Ba2MnZn2As2O2 (I4/mmm); optB88-vdW; average DOS within approximately ±0.2 eV of the Fermi level 0.338 states/eV per atom; degree of spin polarisation around E$_F$ -74.96 %; maximum site-projected spin moment 4.122 Bohr magnetons
rhombohedral CaNiLiGa (R3m, No. 160); DFT (LDA); average DOS within approximately ±0.2 eV of the Fermi level 0.631 states/eV per atom
tetragonal TiMoRu (P4/nmm, No. 129); DFT-PBEsol; basal-plane resistivity scaling figure of merit (ρ$_{0λ}$) 8.896 10⁻¹⁶ Ω m²; ρλ product along [001] 19.27 10⁻¹⁶ Ω m²; Poisson's ratio (Voigt–Reuss–Hill average) 0.305; longitudinal wave speed c$_L$ in a polycrystal 6.282 km s⁻¹; transverse elastic wave velocity in the polycrystal 3.329 km s⁻¹; Debye characteristic temperature from elastic data 453.2 K
delafossite silver indium oxide; DFT-HSE06; theoretical minimum direct band gap 2.537 eV; vs lab value: smallest direct gap = 3.0 eV (3-layer polytype, powder, diffuse reflectance)
rhombohedral PdAl (R$\bar{3}$m, No. 166); DFT-r2SCAN; average DOS within approximately ±0.4 eV of the Fermi level 0.307 states/eV per atom; VRH shear modulus G 53.67 GPa; Young's modulus (Voigt–Reuss–Hill average) 145.9 GPa; elastic stiffness c11 266.8 GPa; elastic stiffness c12 131.6 GPa; elastic stiffness c13 116.3 GPa
orthorhombic Li$_2$AuAs (Cmcm, No. 63); rSCAN (remark: doubtful: it includes the strain energy of another functional's geometry); ΔH$_f$ -0.65 eV/atom
monoclinic Sr$_3$Al$_2$As$_3$P (C2, No. 5), -1.2% uniaxial strain along [100]; PET-OMat-S (machine-learned potential) (remark: without LO-TO splitting); top zone-centre optical mode 376 1/cm
cubic Al$_3$Si (Pm$\bar{3}$m, No. 221); PBEsol+D3(BJ); ΔH$_f$ 0.04 eV/atom
tetragonal CaCrMnP$_2$ (I$\bar{4}$m2, No. 119); DFT-HSE06 (remark: doubtful: it relaxed to a cell whose proportions differ from the given one's by over 8%; without LO-TO splitting); top zone-centre optical mode 336 1/cm
wurtzite CdS (P63mc); DFT-r2SCAN (remark: without LO-TO splitting); top zone-centre optical mode 295 1/cm; vs lab value: CdS (F-43m): highest zone-centre phonon = 246 cm⁻¹ (film, 4.1 nm, 100 K, in situ resonant Raman)
CoPdNi2 (P4/mmm); DFT-PBEsol; average DOS within approximately ±0.2 eV of the Fermi level 1.505 states/eV per atom; mean Fermi speed 2.425 10⁵ m/s; degree of spin polarisation around E$_F$ -78.59 %; VRH shear modulus G 101.3 GPa; Young's modulus (Voigt–Reuss–Hill average) 263.2 GPa; elastic stiffness c11 307.2 GPa
hexagonal Hf$_4$ZnC$_2$S (P$\bar{6}$m2, No. 187); vdW-DF2 (remark: doubtful: it includes the strain energy of another functional's geometry); ΔH$_f$ -0.95 eV/atom
tetragonal cadmium diarsenide (I4$_1$22, No. 98), -1.5% biaxial strain in the (110) plane; DFT-r2SCAN; energy relative to the unstrained structure 3.942 meV atom⁻¹; avg. in-plane stress (+ = tension) -1.707 GPa
tetragonal MnPbAl$_2$ (I4/mmm, No. 139); DFT-HSE06; ΔH$_f$ 0.19 eV/atom
trigonal ZrTiSe$_2$Te$_2$ (P3m1, No. 156), -0.5% uniaxial strain along [11-20]; HSE06+D3(BJ); mean atomic volume 24.1 A^3/atom
rhombohedral Ga$_3$Al$_2$N$_2$Sb$_3$ (R3m, No. 160); r2SCAN-L; average DOS within approximately ±0.2 eV of the Fermi level 0.217 states/eV per atom